Calculated properties

1. InGaAl2O6 (R3), neutral Ga-on-In antisite, 40-atom cell: HSE06@PBE theoretical widest gap near the Fermi level 4.515 eV, theoretical gap between filled and empty levels 4.515 eV
2. sodium scandium zinc nitride (NaScZn4N4) (P2/m): HSEsol theoretical widest gap near the Fermi level 2.054 eV, theoretical gap between filled and empty levels 2.054 eV
3. silicon nitride (I4_1/amd), Ce incorporated on the Si sublattice (6-fold site), 1 of 12 replaced: HSEsol theoretical widest gap near the Fermi level 2.995 eV, theoretical gap between filled and empty levels 2.995 eV; vs observed: undoped Si3N4 (amorphous): band gap = 5.0 eV (298 K)
4. monoclinic GaAlO3 (C2/m), neutral Al-on-Ga antisite, 30-atom cell: HSE06@PBE theoretical widest gap near the Fermi level 5.245 eV, theoretical gap between filled and empty levels 5.245 eV; vs observed: GaAlO3 (alloy, R-3c): band gap = 6.45 eV (film, XPS energy-loss onset)
5. HfTi3O8 (Pm), neutral O vacancy (site 5 of 8), 24-atom cell: GFN1-xTB (tight binding) (remark: doubtful: it relaxed to a cell whose proportions differ from the given one's by over 8%) theoretical widest gap near the Fermi level 1.314 eV, theoretical gap between filled and empty levels 0.642 eV
6. K2O6BrCl (R3m), neutral K vacancy (site 1 of 2), 70-atom cell: HSEsol theoretical widest gap near the Fermi level 5.730 eV, largest spin moment on one atom 0.028 μB
7. HfSnGe2O8 (Cmm2), neutral O vacancy (site 4 of 4), 24-atom cell: revTPSS theoretical widest gap near the Fermi level 1.510 eV, theoretical gap between filled and empty levels 1.510 eV
8. Zn5S4Se (Cm): PBE theoretical widest gap near the Fermi level 1.487 eV, theoretical gap between filled and empty levels 1.487 eV
9. GeSi5N8 (I-4), Ga substituting for Si (site 1 of 2), 1 in 10: HSE06 theoretical widest gap near the Fermi level 4.390 eV, theoretical gap between filled and empty levels 0.000 eV, net spin moment of the cell 0.996 μB, largest spin moment on one atom 0.086 μB
10. BiSb3Se2Te4 (Cm), neutral Te vacancy (site 3 of 4), 30-atom cell: HSE06@PBE theoretical widest gap near the Fermi level 0.364 eV, theoretical gap between filled and empty levels 0.364 eV
11. Mg2STe (P3m1), neutral Te vacancy, 36-atom supercell: HSE06 theoretical widest gap near the Fermi level 2.202 eV, theoretical gap between filled and empty levels 2.202 eV
12. sodium antimonide (NaSb) (P2_1/c): B3LYP+D3(BJ) (remark: doubtful: the k-points may have missed a band edge, or a crossing of bands) theoretical widest gap near the Fermi level 1.462 eV, theoretical gap between filled and empty levels 1.462 eV; vs observed: band gap = 0.8 eV (monoclinic, approximate)